First-principles data

- Ag3PS4 (Pmn21), (100) surface, 3.8 Å film: HSE06@PBE electron affinity (EA) 3.10 eV
- B2 IrGa: r2SCAN+rVV10 V/N 13.8 Å³ per atom; vs lab value: volume 13.55 Å³/atom (diffraction)
- beta-niobium subnitride, neutral niobium vacancy defect (Vac<sub>Nb</sub>), 27-atom supercell: DFT (PBE) average nearest-neighbor outward relaxation at the defect site 0.046 Å, maximum atomic displacement in the host lattice 0.127 Å
- Sc3GaN4 (I4/mmm): r2SCAN meta-GGA enthalpy of formation -1.63 eV atom⁻¹
- Pb<sub>3</sub>CdS<sub>4</sub> (11-20) (R-3m), film thickness 4.1 Å: DFT (PBEsol) ionization potential 5.01 eV
- HfZrH<sub>4</sub> (C2/m), neutral hafnium on the zirconium site (Hf<sub>Zr</sub>), 24-atom supercell: DFT (PBE) electronic density of states near the Fermi level (within about 0.4 eV) 0.219 states/eV per atom
- W<sub>2</sub>Ta<sub>2</sub>S<sub>3</sub>TeSe<sub>4</sub> (P3m1): r2SCAN meta-GGA (remark: doubtful: it includes the strain energy of another functional's geometry) energy relative to the composition-weighted average of W<sub>2</sub>Ta<sub>2</sub>S<sub>3</sub>Se<sub>5</sub> and W<sub>2</sub>Ta<sub>2</sub>S<sub>3</sub>Te<sub>5</sub> in their P3m1 forms 10.75 meV atom⁻¹
- rhombohedral silver antimony ditelluride, neutral silver on the antimony site (Ag<sub>Sb</sub>), 28-atom cell, chemical potentials of the pure elements: DFT (PBEsol) E<sub>form</sub> 0.21 eV
- InSbSeTe<sub>2</sub> (R3m), sheet, number of layers: 2: vdW-DF-C09 (remark: doubtful) ionization potential 4.40 eV
- 2H-NbS2 (P63/mmc): PBE+D3(BJ) V/N 18.7 Å³ per atom
- NiAs-type baria: r2SCAN meta-GGA cell length a 3.787 Å, c-axis length 6.617 Å
- ScTaC<sub>2</sub> (11-20) (R-3m), film thickness 6.3 Å: DFT (PBEsol) average nearest-neighbour interatomic distance 2.093 Å, separation of the film's two opposite outermost atomic planes 4.706 Å, smallest interatomic separation 2.029 Å
- NaLiBa<sub>2</sub>Ca<sub>4</sub>N<sub>2</sub> (Amm2): r2SCAN meta-GGA electronic density of states near the Fermi level (within about 0.4 eV) 0.618 states/eV per atom
- YCuAs2 (P4/nmm): r2SCAN meta-GGA electronic density of states near the Fermi level (within about 0.4 eV) 0.230 states/eV per atom
- Ruddlesden–Popper Li<sub>2</sub>SrNb<sub>2</sub>O<sub>7</sub> (Cmcm): DFT (PBEsol) (remark: doubtful) orientationally averaged effective hole mass (harmonic average) 2.428 m_e
- Pt4Si3Ge (Pm): DFT (PBE) (remark: doubtful: it includes the strain energy of another functional's geometry) enthalpy of formation -0.57 eV atom⁻¹
- HfTa<sub>2</sub>Nb<sub>3</sub>N<sub>6</sub> (Pm), neutral tantalum on the niobium site (Ta<sub>Nb</sub>) (site 2 of 3), 24-atom supercell: r2SCAN meta-GGA electronic density of states near the Fermi level (within about 0.4 eV) 0.258 states/eV per atom
- ZnHgSTe (P3m1): DFT (PBEsol) calculated band gap 0.00 eV
- MgZnO<sub>2</sub>, (110) film, ≈8-Å-thick layer, film plane {100} in the underlying cubic frame: GLLB-SC calculated band gap 3.03 eV
- cadmium gallium oxide spinel, nitrogen replacing oxygen (N<sub>O</sub>), x_N = 12.5%: mBJ total spin moment m<sub>s</sub> of the cell 1 μ_B, maximum spin magnetic moment on a single atom 0.532 μ_B
- beta-trisilicon tetranitride (0001), film thickness 7.3 Å: PBE+D3 calculated lowest direct bandgap 1.970 eV; vs lab value: bulk Si3N4 (γ, spinel, Fd-3m): band gap 5.05 eV
- CdMn<sub>3</sub>Te<sub>4</sub> (P-3m1): r2SCAN meta-GGA (remark: not the ground state) electronic density of states near the Fermi level (within about 0.2 eV) 0.378 states/eV per atom, spin polarization near the Fermi level 21.91 %, maximum spin magnetic moment on a single atom 4.425 μ_B
- rutile tin(IV) oxide (001) (P4<sub>2</sub>/mnm), film thickness 8.0 Å: PBEsol+D3 (remark: doubtful: it includes the strain energy of another functional's geometry) specific surface energy 2.28 J m-2
- Sb<sub>4</sub>SeS<sub>5</sub>, sheet: r2SCAN meta-GGA (remark: doubtful) ionization potential 6.23 eV